First-principles data

Nb3Au (Pm-3n) by OFR2 → ΔH_f -0.12 eV atom⁻¹
MnWO4 (P2/c) by HSE06+D3 (remark: D3 may have made this false) → cell volume per atom 11.3 Å³/atom; vs experiment: volume 11.58 Å³/atom (diffraction)
Cs₃As (P6₃cm) by DFT-r2SCAN → ΔH_f -0.42 eV atom⁻¹
monoclinic double perovskite Sr₂YNbO₆ by B3LYP (remark: of the electrons alone, at long wavelengths) → RI 2.00, Δn 0.00936
CaZn₂ (Imma) by BLYP, Reuss's bound, as under hydrostatic pressure → incompressibility 33 GPa
β-MgMoO₄ by PET-MAD (a learned potential that was trained on r2SCAN), at its own relaxed structure and not DFT's → ΔH_f -2.49 eV atom⁻¹; vs experiment: formation enthalpy -1400 kJ/mol (298 K, Kubaschewski's thermochemical tables)
MoSi2-type OsAl₂ by DFT-HSE06 → theoretical band gap E_g 0.98 eV
CuAs2O4 (P42/mbc) by r2SCAN+D4 → cell volume per atom 14.5 Å³/atom; vs experiment: volume 14.65 Å³/atom (diffraction)
PdSn₂ (I4₁/acd) by r2SCAN+rVV10 → binding energy per atom relative to free atoms 4.16 eV atom⁻¹
CrB-type PrNi by r2SCAN+rVV10 → cell volume per atom 21.9 Å³/atom; vs experiment: volume 22.06 Å³/atom (diffraction)
chalcopyrite CuGaSe₂ (I-42d) by r2SCAN+rVV10 → longitudinal sound velocity 4.54 km/s, transverse sound velocity 2.39 km/s, Θ_D 283 K; vs experiment: Debye temperature 275 K (chalcopyrite)
Pb3(B3O7)(NO3) (Pnma), on the r2SCAN structure by CAM-B3LYP → theoretical smallest valence-to-conduction band separation at the same k-point 7.46 eV
c-BP by r2SCANh → high-frequency dielectric constant ε_∞ 8.42; vs experiment: electronic permittivity 8.2 (zinc-blende)
rutile MgF₂ (P4₂/mnm) by DFT-PBE → highest Γ-point phonon frequency including LO-TO splitting 589 cm⁻¹
B2 TiCo (Pm-3m) by r2SCAN+D3 → cell volume per atom 13.1 Å³/atom
GaN by HSEsol → ΔH_f -0.67 eV atom⁻¹; vs experiment: formation enthalpy -37.7 kcal/mol (standard heat of formation extracted from N2 equilibrium pressure curve, equilibrium N2 pressure)
Ni₂SiO₄ (Fd-3m) by MS2 → isotropic shear modulus 101 GPa, Young's modulus (isotropic average) 264 GPa, orientation-averaged Poisson's ratio 0.304, elastic stiffness constant C11 370 GPa, elastic stiffness constant C12 153 GPa, elastic stiffness constant C13 153 GPa; vs experiment: shear modulus 106 GPa (spinel, single crystal, 298 K), C11 366 GPa (spinel, single crystal, 298 K), C12 155 GPa (single crystal, 293 K, Brillouin spectroscopy); Ni2SiO4 (olivine, Pnma): Poisson's ratio 0.29 (single crystal, 298 K, Hill average of single-crystal constants, Brillouin scattering)
cristobalite-like BPO₄ by r2SCANh → theoretical band gap E_g 9.30 eV
CoSn-type RhPb by AM05 → ΔH_f -0.05 eV atom⁻¹; vs experiment: formation enthalpy -33 kJ/mol (high-temperature direct synthesis calorimetry)
SmBiW₂O₉ (Pnma) by r2SCANh (remark: 4f levels left out) → theoretical band gap E_g 4.35 eV
pyrite FeS₂ (Pa-3) by rVV10 → isotropic shear modulus 124 GPa, Young's modulus (isotropic average) 288 GPa, orientation-averaged Poisson's ratio 0.164, elastic stiffness constant C11 362 GPa, elastic stiffness constant C12 33.9 GPa, elastic stiffness constant C13 33.9 GPa; vs experiment: shear modulus 125.8 GPa (pyrite), Young's modulus 286.8 GPa (pyrite, 298 K, average value), Poisson's ratio 0.16 (pyrite), C11 361 GPa (pyrite, single crystal, 298 K), C12 31 GPa (single crystal, ultrasonic)
orthorhombic Mo₂C by OFR2 → cell volume per atom 12.3 Å³/atom
TiRh (P4/mmm) by DFT-r2SCAN → longitudinal sound velocity 5.67 km/s
HfGeO4 (I41/a) by BEEF-vdW → incompressibility 208 GPa; vs experiment: bulk modulus 242 GPa
Ba₂ZnV₂O₈ (P2₁/c) by PBE0 → theoretical band gap E_g 6.02 eV
InI (Cmcm) by rVV10 → theoretical band gap E_g 1.26 eV
CdCl2-type NiCl2 (R-3m) by HSEsol → unit-cell edge length a 3.439 angstrom, c 18.574 angstrom; vs experiment: a = 3.465, c = 17.304 Å (single crystal, single-crystal X-ray diffraction)
antifluorite Be₂B by optB88-vdW → cell volume per atom 7.9 Å³/atom; vs experiment: volume 8.49 Å³/atom (diffraction)
Ba₂B₁₀O₁₇ (P-1) by HSEsol (remark: it relaxed far from the starting structure) → theoretical smallest valence-to-conduction band separation at the same k-point 7.58 eV
TiMn₂ Laves phase by DFT-r2SCAN → binding energy per atom relative to free atoms 3.84 eV atom⁻¹
cubic Cs₂AgBiCl₆, after r2SCAN+rVV10 structural relaxation by DD-RSH-CAM with spin-orbit coupling → theoretical band gap E_g 3.55 eV; vs experiment: band gap 2.8 eV (indirect)
FeB-type YNi (Pnma) by DFT-PBE → ΔH_f -0.44 eV atom⁻¹